Task: estimate the r2SCAN+rVV10 result for rutile-type O2Si(100) surface.
Answer: VBM depth below vacuum 8.9 eV
Experimentally, O2Si (amorphous) has an ionisation energy of 9.4 eV.

Task: estimate the DFT (PBE) result for Cu2KSe2 in I4/mmm, tetragonal.
Answer: crystal density 4.87 g/cm³, energy above the convex hull of competing phases -29 meV/atom, atomisation energy per atom 3.17 eV per atom and Fermi-level density of states 0.57 per eV per atom

Task: estimate the r2SCAN meta-GGA result for F5Na2Sb in P1, triclinic.
Answer: ΔEf -2.7 eV per atom

Task: estimate the r2SCAN+rVV10 result for IrF3 in R-3c.
Answer: crystal density 8.78 g/cm³, energy above the convex hull of competing phases -52 meV/atom and atomisation energy per atom 4.11 eV per atom

Task: estimate the DFT (PBE) result for GeNi2Zn in P21, monoclinic.
Answer: ΔEf -0.3 eV per atom

Task: estimate the r2SCAN+D4 result for Mo2S3Se in P3m1, trigonal.
Answer: calculated Eg 0.8 eV
As measured, Mo2S3Se (alloy, P63/mmc) has an optical gap of 1.79 eV (1 layer, photoluminescence).

Task: estimate the the Bethe-Salpeter equation (on r2SCAN's bands, from HSE06's gap) result for AlS3Y in Pnma, orthorhombic (gap: HSE06).
Answer: energy of the lowest optically active exciton (with Eg from HSE06) 3.29 eV

Task: estimate the HSE06 hybrid DFT result for K2O6TeTi in Fm-3m, cubic.
Answer: calculated smallest direct gap 3.12 eV

Task: estimate the HSE (32% exact exchange) result for C-doped Al16Ga28In4N48 under +2% strain.
Answer: formation energy relative to the unstrained binary compounds 51 meV per cation

Task: estimate the r2SCAN meta-GGA result for AlCu6Zn in Fm-3m, cubic.
Answer: magnetic moment per atom 0.0 μB/atom

Task: estimate the DD-r2SCANH with spin-orbit coupling result for BeTe in F-43m, cubic.
Answer: calculated Eg 2.7 eV
When it is measured, the band gap is 2.8 eV.

Q: What does the study of doping limits (r2SCAN, against HSE06's band edges) give for CuBS2 in I-42d?
A: The p-type dopability limit above the valence band edge is -0.77 eV and the EC − EF at the n-type doping limit is 1.50 eV.